wurtzite zinc selenide, [1-100] axis strained uniaxially by -1.5%; GGA-PBEsol; m$_{e}$*: 0.10 mₑ [experiment: unstrained ZnSe (phase not stated): electron mass = 0.16 m_e (4.2 K, photoluminescence)]
C$_{38}$H$_{22}$ (space group P2$_{1}$/c, no. 14), under 2 GPa; SCC-DFTB+LJ (tight binding); calculated smallest direct gap: 1.734 eV
SiSeS (space group P4/mbm, no. 127); HSE; DOS near E$_{F}$ (about ±0.4 eV): 0.117 states/eV per atom
BiNi$_{2}$GaO$_{6}$ (space group R3, no. 146), -3.6% equibiaxial strain in (11-20); HSE; calculated energy gap: 1.02 eV
Ir$_{6}$GaAl$_{5}$ (space group Cmmm, no. 65); SevenNet-0 (machine-learned potential); atomic volume: 13.9 Å³/atom
TaAl$_{6}$ (space group C2/m, no. 12); GGA-PBEsol; K$_{0}$: 102 GPa
SrBi$_{2}$TiO$_{6}$ (space group R3, no. 146), under 12 GPa; TPSS; harmonic mean of the directional hole effective masses: 2.557 mₑ
BiNbO$_{4}$ (bismuth niobate) (space group Cmc2$_{1}$, no. 36), +1.5% equibiaxial strain in (001); GGA-PBEsol; harmonic mean of the directional hole effective masses: 1.364 mₑ; E$_{strain}$: 4.111 meV/atom; mean in-plane normal stress in the tension-positive convention: 3.511 GPa
Sr2CaSe3 (space group Cmcm), +1.12% shear strain between [001] and [010]; r²SCAN (remark: doubtful); m$_{e}$*: 0.55 mₑ
Na$_{3}$BrI$_{2}$ (space group P1, no. 1), P1 site ordering, fraction of unlike pairs = 50%; M08-SO; calculated energy gap: 5.91 eV
NiLu$_{2}$S$_{4}$ (space group Fd-3m, no. 227); MS-PBEl (remark: not the ground state); ΔE$_{f}$: -1.40 eV atom⁻¹
CuPt$_{4}$Ni$_{3}$ (space group I4/mmm, no. 139); PBEsol+DMFT; calculated energy gap: 0.00 eV
PuRhAl (space group P-62m, no. 189); mBEEF (remark: not the ground state); net spin moment: 1.78 μB per atom
C$_{2}$H$_{5}$N$_{3}$O$_{3}$ (space group Cc, no. 9), under 3 GPa; r²SCAN+D3(BJ); calculated smallest direct gap: 3.509 eV
LiYbO$_{2}$ (lithium ytterbium oxide) (space group R-3m, no. 166); GGA-PBEsol; elastic stiffness constant C$_{13}$: 35.30 GPa; elastic stiffness constant C$_{33}$: 128.0 GPa; elastic stiffness constant C$_{44}$: 32.61 GPa; VRH Poisson's ratio: 0.283; longitudinal sound speed in the polycrystalline material: 4.636 km/s; transverse elastic wave velocity in the polycrystal: 2.550 km/s
TbCuAs$_{2}$ (space group P4/nmm, no. 129); GGA-PBEsol; net spin moment: 1.51 μB per atom
VCu$_{5}$ (space group Cmmm, no. 65); r²SCAN; ΔE$_{f}$: 0.11 eV atom⁻¹
La$_{4}$In$_{5}$S$_{13}$ (space group Pbam, no. 55); r²SCAN; Debye temperature (elastic): 257.1 K
Nb$_{3}$Cr (space group P4/mmm, no. 123); r²SCAN-L; DOS near E$_{F}$ (about ±0.2 eV): 1.226 states/eV per atom; average v$_{F}$: 4.366 10⁵ m/s; relative energy vs. the C2/m polymorph: -13.12 meV/atom
SnGa4S7 (space group Pc); r²SCAN; atomic volume: 23.4 Å³/atom [experiment: volume = 22.91 Å³/atom (293 K, diffraction)]
TaZnAl$_{2}$ (space group P4/mmm, no. 123); MS2; DOS near E$_{F}$ (about ±0.2 eV): 0.449 states/eV per atom; average v$_{F}$: 5.925 10⁵ m/s
Ac$_{2}$SeTeBr$_{2}$ (space group P-3m1, no. 164); TASK; m$_{e}$*: 0.42 mₑ
Si$_{3}$C$_{4}$ (space group C2/m, no. 12), shear strain of +3% between the [100] and [010] directions; GFN1-xTB (tight binding); harmonic mean of the directional hole effective masses: 0.590 mₑ; E$_{strain}$: 4.767 meV/atom; shear stress σ$_{s}$: 4.805 GPa
Mo3VSe3Te5 (space group P3m1), at 6 GPa; HSE; net spin moment: 0.08 μB per atom